Computed values

compound; space group; system; functional; result; experimental value
sulvanite-type TaCu3Se4; P-43m; +0.8% uniaxial strain along [111]; r2SCAN; volume 22.8 Å³/atom; -
Nb3RuN4; P3m1; -; PW91+SOC; calculated band gap 0.00 eV; -
W2TiRuO8; P2/m; +3% biaxial strain in the (001) plane; PBEsol; "density of states within about 0.4 eV of the Fermi level 0.471 states/eV per atom; energy relative to the unstrained cell 14.21 meV/atom; mean in-plane stress, positive in tension 7.155 GPa"; -
MnCd3O4; Pm-3m; -4.5% uniaxial strain along [001], other dimensions held; PBEsol; "density of states within about 0.4 eV of the Fermi level 0.066 states/eV per atom; largest spin moment on one atom 4.369 μB; energy relative to the unstrained cell 20.90 meV/atom; uniaxial stress, positive in tension -12.74 GPa"; -
thortveitite (Sc2Si2O7); C2/m; -; SCAN; hole mass (harmonic mean over directions) 3.037 m_e; -
Ti2V2CN; Pm; -; PBE; "density 5.285 g/cm³; mean distance to the nearest neighbour 2.030 Å; lattice constant a 4.746 Å; lattice constant b 2.974 Å; lattice constant c 4.978 Å; β of the conventional cell 90.22 °"; -
Zn2CdMgO4; P3m1; -0.5% biaxial strain in the (0001) plane; HSE06@PBE; calculated band gap 1.83 eV; -
NiO; R-3m; -; rigid-ion Morse (force field); volume 9.2 Å³/atom; NiO (Fm-3m): volume 9.11 Å³/atom (diffraction)